First-principles data

## Cu4Al3 (C2/m), -2% equibiaxial strain in (001)
EAM (force field) results
atomic volume: 12.6 A^3/atom

## defect chalcopyrite HgGa2S4, +1% equibiaxial strain in (001)
MACE-MPA-0 (machine-learned potential) results
atomic volume: 24.1 A^3/atom
experiment: unstrained HgGa2S4 (I-4): volume = 22.21 Å³/atom (diffraction)

## NaSc2CuO4 (C2/m)
WC results
atomic volume: 11.9 A^3/atom

## Bi2TeO6 (R-3)
DFT-PBEsol results
atomic volume: 15.5 A^3/atom

## NbN (Fm-3m)
DFT-PBE results
atomic volume: 10.8 A^3/atom
experiment: volume = 10.57 Å³/atom (diffraction)

## NbNiAl2 (I-4m2)
DFT-PBE results
atomic volume: 14.8 A^3/atom

## ordered Sc0.5Al0.5N (R-3m)
AM05 results
atomic volume: 9.7 A^3/atom

## rock salt YBi (Fm-3m)
DFT-r2SCAN results
atomic volume: 31.6 A^3/atom

## Zr2InC MAX phase (P63/mmc), uniaxial strain ε = -2% along [0001]
DFT-r2SCAN results
atomic volume: 18.2 A^3/atom

## B2 ScAl (Pm-3m)
SevenNet-l3i5 (machine-learned potential) results
atomic volume: 19.3 A^3/atom

## Ge6O (P-31c)
SevenNet-0 (machine-learned potential) results
atomic volume: 17.4 A^3/atom

## Si2CGe (P3m1), -3% equibiaxial strain in (0001)
GFN1-xTB (tight binding) results
atomic volume: 15.9 A^3/atom

## Cd2SeTe (P3m1), +1.6% biaxial strain in the (0001) plane
PET-OMAD-S+D3(BJ) (machine-learned potential) results
atomic volume: 30.6 A^3/atom

## ScAl3O6 (R3), uniaxial strain ε = +3.6% along [0001]
DFT-PBEsol results
atomic volume: 9.4 A^3/atom

## Pt2NiGe2 (Amm2)
PET-OMAD-S (machine-learned potential) results
atomic volume: 14.9 A^3/atom

## HfTaC2 (P4/mmm)
DFT-PBEsol results
atomic volume: 11.5 A^3/atom